Computed values

At the HISS+SOC level, BaIn2O4 [I41/amd] shows a theoretical E_g (direct) of 4.122 eV, a reciprocal of the direction-averaged inverse hole effective mass of 2.150 mₑ, a G_VRH of 30.35 GPa, a Young's modulus (Voigt–Reuss–Hill average) of 84.66 GPa, a Voigt-Reuss-Hill Poisson ratio ν_VRH of 0.395 and a longitudinal wave velocity of the polycrystalline aggregate of 5.177 km/s. In experiments on BaIn2O4 (monoclinic, P21/c), the band gap is 2.8 eV (powder, diffuse reflectance).
According to DFT-HSE06, WMoRuNi [Pmmm] has a N(E) within ~0.2 eV of E_F of 0.403 states/eV per atom and a Fermi-surface average of v_F of 6.855 10⁵ m/s.
According to DFT-r2SCAN, Au2CdSiSe3Te [Cm] has a V/N of 26.4 Å³ per atom.
At the DFT-HSE06 level, CsNa2Sb [R-3m] shows a V/N of 39.2 Å³ per atom.
According to PET-OMAD-S (machine-learned potential), Zn2PBr [P-4m2] (remark: without LO-TO splitting) has a top zone-centre optical mode of 396 1/cm.
According to DFT-r2SCAN, RbCdYBr5Cl [P1] has an ε(0) of 6.7.
According to PET-OMAD-S (machine-learned potential), Tl3AsSe3 [R3m] has an E_f of -0.26 eV atom⁻¹.
At the SevenNet-l3i5 (machine-learned potential) level, Nb10CoRh [C2/m] shows an E_f of -0.03 eV atom⁻¹.